| Compound | Space group | Case | Theory | Remark | Result | observed |
|---|---|---|---|---|---|---|
| Al3 Ga2 N1 P4 | Imm2 | - | PBEsol+D3(BJ) | doubtful: it includes the strain energy of another functional's geometry | mixing energy relative to Ga5NP4 and Al5NP4 in the Imm2 structure 22.39 meV per atom | - |
| (001)-oriented Pt1 U1 surface | Cmcm | 4.0 Å thick layer | PBEsol | - | surface formation energy 1.71 J m⁻² | - |
| Al3 Fe1 Ru4 | P4/mmm | - | PBEsol | - | DOS within ~0.4 eV of EF 0.630 states/eV per atom; maximum site-projected spin moment 2.362 μB | - |
| Al1 Fe2 Ti1 | P4/mmm | Cd-on-Al substitution (Cd_Al), 25% Cd-doped | LDA | doubtful: the average over energy may be far from the value at the Fermi level itself, and can even change the other way | spin polarization near the Fermi level -45.89 % | - |
| (100)-oriented Ca1 Ge2 Mn1 Pd1 surface | I-4m2 | 8.3 Å thick layer | HSE06 | doubtful: it includes the strain energy of another functional's geometry | surface formation energy 1.17 J m⁻² | - |
| Np2 O1 S1 | P4/mmm | - | r2SCAN | - | magnetic moment per atom 2.18 μB per atom | - |
| B2 TiRu | Pm-3m | Ag-on-Ti substitution (Ag_Ti), 1 in every 16 substituted | SevenNet-0 (machine-learned potential) | - | energy of substitution 2.04 eV | - |
| Mo2 Ta1 Ti1 | P4/mmm | neutral Ta vacancy (V_Ta), 32-atom host supercell, chemical potentials taken from the elemental phases | r2SCAN | - | ΔEf 3.70 eV | - |
| Sn1 Zr2 | P4/nmm | Bi-on-Sn substitution (Bi_Sn), 1 in every 8 substituted | r2SCAN | - | length of lattice vector a 4.137 angstrom; unit-cell parameter c 8.100 angstrom; average distance from the dopant site to its 9 nearest neighbors 3.052 angstrom; lattice volume change on a per-atom basis 0.471 % | - |
| (100)-oriented dicopper tin trisulfide surface | Cmc21 | 17.0 Å thick layer | PET-MAD-S 1.6 (machine-learned potential) | - | surface formation energy 0.30 J m⁻² | - |
| (100)-oriented cupric oxide surface | I4/m | 10.3 Å thick layer | PBEsol | - | surface formation energy 0.55 J m⁻² | - |
| Mg2 Pd3 Sb1 | - | thin film exposing the (11-20) face, roughly 9 angstroms thick, using the ordered phase's crystallographic axes, outermost magnesium atoms replaced by lithium | HSE06 | - | theoretical energy gap 0.00 eV | - |
| Cr4 Mg1 Mn1 Se8 | I-4m2 | Cd-on-Cr substitution (Cd_Cr), 1 in every 8 substituted | LDA | - | cell spin magnetic moment 30 μB; maximum site-projected spin moment 4.510 μB | - |
| Na2 O4 Rb1 Sb1 | I-42m | - | MACE-MPA-0 (machine-learned potential) | - | Hill shear modulus 16.80 GPa; VRH Young's modulus 43.43 GPa; elastic constant C11 77.80 GPa; elastic constant C12 23.92 GPa; elastic constant C13 26.87 GPa; elastic constant C33 32.88 GPa | - |
| C1 Hf1 Nb1 | Cm | - | PBEsol | - | ρ 10.64 g cm⁻³; ⟨dNN⟩ 2.195 angstrom; length of lattice vector a 5.527 angstrom; lattice constant b 9.426 angstrom; unit-cell parameter c 5.099 angstrom; interaxial angle β in the conventional cell 92.16 ° | - |
| F11 Hf2 Na1 V1 | C2/m | Br-on-F substitution (Br_F) (site 1 of 5), 1 in every 22 substituted | r2SCANh | doubtful | theoretical largest gap near EF 3.133 eV | - |
| Al1 B2 Fe2 | P4/mbm | - | mBEEF | - | DOS within ~0.4 eV of EF 0.161 states/eV per atom; spin polarization near the Fermi level 31.44 %; maximum site-projected spin moment 1.578 μB | Al1 B2 Fe2 (orthorhombic Al1 B2 Fe2 type, Cmmm): ordered moment 1 μB (powder, for Fe, magnetometry) |
| Ga1 La1 Se2 | C2 | neutral Se antisite on the Ga site (Se_Ga), 32-atom host supercell, chemical potentials taken from the elemental phases | PBEsol | - | ΔEf 1.45 eV | - |
| (110)-oriented Au2 Sn1 Sr3 surface | P4/mmm | 5.4 Å thick layer | HSE06 | doubtful | DOS within ~0.2 eV of EF 0.537 states/eV per atom | - |
| ZrRhGa | P-62m | - | r2SCAN | doubtful: the cell's symmetry or starting geometry may have kept it from a lower structure | length of lattice vector a 7.255 angstrom; unit-cell parameter c 3.330 angstrom | a = 7.214, c = 3.367 Å (X-ray diffraction) |
| Pt1 S2 Se2 Sn1 | C2/m | two-dimensional (2D) nanosheet, 1L | rev-vdW-DF2 | doubtful | electron affinity χ 4.92 eV | - |
| As2 La1 O8 Sr1 | I-4 | - | r2SCAN+D4 | - | DOS within ~0.4 eV of EF 0.756 states/eV per atom | - |
| Ag5 Cu4 | C2/m | Ni-on-Ag substitution (Ni_Ag) (site 2 of 3), 1 in every 20 substituted | HSE06 | - | DOS within ~0.4 eV of EF 0.258 states/eV per atom | - |
| PtGe2 | Fm-3m | - | MACE-MPA-0 (machine-learned potential) | - | lowest optical-branch frequency at the BZ center (negative for an imaginary mode) 142.8 1/cm | - |
| Rh1 Ti2 | Cmcm | - | HSE06 | - | theoretical energy gap 0.00 eV | Rh1 Ti2 (phase not stated): band gap 0 eV (a metal, no gap) |
| ordered Ta0.2Nb0.8Mn | P4/mmm | - | N12 | - | theoretical energy gap 0.00 eV | - |
| Pt2 Ru5 | Immm | - | r2SCAN | - | volume 14.0 Å³ per atom | - |
| Mg3YRhNi7 | R3m | Au substituting for Rh, 1 in 4 | HSE06 | - | DOS within ~0.4 eV of EF 0.597 states/eV per atom | - |
| Ba4 Ge1 I2 Te1 | P2/m | N-on-Ge substitution (N_Ge), 1 in every 4 substituted | MS-B86bl | - | theoretical largest gap near EF 0.342 eV; theoretical energy gap between occupied and unoccupied states 0.000 eV | - |
| ordered In0.4Ga0.2Al0.4N | I-4m2 | - | DD-RSH-CAM | - | theoretical largest gap near EF 2.415 eV; theoretical energy gap between occupied and unoccupied states 2.415 eV | - |
| (11-20)-oriented K1 P1 Zn1 surface | P63/mmc | 6.1 Å thick layer | HSE06 | - | theoretical Eg^dir 1.772 eV | - |
| Ga2S2Te | I41md | Be substituting for Ga, 1 in 16 | r2SCAN | - | theoretical largest gap near EF 2.330 eV; theoretical energy gap between occupied and unoccupied states 0.050 eV | - |